Cd2SeTe in P-4m2, -0.8% biaxial strain in the (001) plane; DFT-PBEsol; a-axis length 4.423 Å; c lattice constant 6.339 Å; mass density 5.778 g/cm^3; average nearest-neighbor distance ⟨dNN⟩ 2.690 Å; shortest Se nearest-neighbour distance 2.659 Å; distance from selenium to the furthest atom in its first coordination sphere 2.659 Å
PbZrO3 (lead zirconium oxide) in Amm2, no. 38, +1.6% biaxial strain in the (010) plane; DFT (r2SCAN); directional harmonic mean hole mass ⟨1/mh*⟩⁻¹ 0.652 m₀; strain energy Es 4.790 meV per atom; direction-averaged in-plane stress σip (positive for tension) 3.439 GPa
Al3SbAs2 in P3m1, no. 156; DFT-PBE; directional harmonic mean hole mass ⟨1/mh*⟩⁻¹ 0.231 m₀; polycrystalline shear modulus in the Voigt-Reuss-Hill approximation 35.09 GPa; Hill-averaged Young's modulus 87.98 GPa; C11 111.5 GPa; C12 35.48 GPa
InScAl2S6 (indium scandium aluminum sulfide) in Cm, no. 8; DFT-PBEsol; enthalpy of formation -1.1 eV/atom
HfWMo2N4 (hafnium tungsten molybdenum nitride) in C2/m, no. 12; AM05; computed band gap 0.0 eV
corundum-type In2O3, +1.5% biaxial strain in the (0001) plane; DFT-PBE; conduction-band effective mass 0.14 m₀ [measured: unstrained In2O3 (cubic, Ia-3): electron mass 0.3 m_e]
V4Cr3AgO12 (vanadium chromium silver oxide) in P1, no. 1; DFT (r2SCAN); computed Eg sampled on the k-grid (possibly larger than the full-zone gap, set to 0 when less than 0.1 eV) 0.00 eV
MgCdHgSe3 (magnesium cadmium mercury selenide) in P3m1, no. 156; r2SCAN+SOC; volume per atom 28 A^3/atom
HfSi4C5 in I-4; DFT-PBEsol; enthalpy of formation -0.1 eV/atom
ZrSn2S3Se3 in P3m1, no. 156; PBE+D3(BJ); computed minimum direct energy gap 1.087 eV
FeLi3 intermetallic in Pm-3m, no. 221; DFT-PBE; net spin moment 0.6 Bohr magnetons per atom
VN in P63/mmc, +1% biaxial strain in the (0001) plane; PET-OMat-S (machine-learned potential); volume per atom 9 A^3/atom [measured: unstrained VN (Fm-3m): volume 8.82 Å³/atom (293 K, diffraction)]
TaNbAsP in Pc, -1.6% biaxial strain in the (010) plane; MACE-MPA-0 (machine-learned potential); volume per atom 16 A^3/atom
Mg2SnGeO6 in R3; DFT-PBE (remark: doubtful: it includes the strain energy of another functional's geometry); enthalpy of formation -2.0 eV/atom
RuCo intermetallic in R-3m, no. 166; DFT-PBE (remark: not the ground state); net spin moment 0.5 Bohr magnetons per atom
GeSi7 in Amm2, at 1.5 GPa; PET-OMAD-S (machine-learned potential) (remark: without LO-TO splitting); top zone-centre optical mode 506 cm^-1
ordered Ga0.5Al0.5As0.25P0.75 in Fmm2, no. 42, +2% uniaxial strain along [010]; GW (G₀W₀@PBE); computed minimum direct energy gap 1.980 eV
CuO in P42/mmc, +1.2% uniaxial strain along [001]; DFT-PBE; mean strain normal to the load axis -0.520 %
MgS (magnesium sulfide) in P63mc, no. 186; DFT (r2SCAN); conduction-band effective mass 0.28 m₀
CdGePAs in R3m; rev-vdW-DF2; N(E) within ~0.2 eV of EF 0.358 states/eV per atom; average vF 3.837 10⁵ m/s
LiMnOF2 in C2/c, no. 15; PBE+U; a-axis length 9.704 Å; b-axis length 8.890 Å; c lattice constant 5.305 Å; β (conventional cell) 98.90 °
PtPdNi2Si4 (platinum palladium nickel silicide) in Pm, no. 6, +1.5% uniaxial strain along [010]; DFT-PBE; distance from palladium to the furthest atom in its first coordination sphere 2.826 Å; mean strain normal to the load axis -0.574 %
KI in Pm-3m; PET-OMat-S (machine-learned potential); volume per atom 41 A^3/atom [measured: KI (Fm-3m): volume 44.09 Å³/atom (diffraction)]
TlBiS2 (thallium bismuth sulfide) in R-3m, no. 166; DFT-PBEsol; lowest zone-center optical phonon frequency (negative if imaginary) 43.81 cm^-1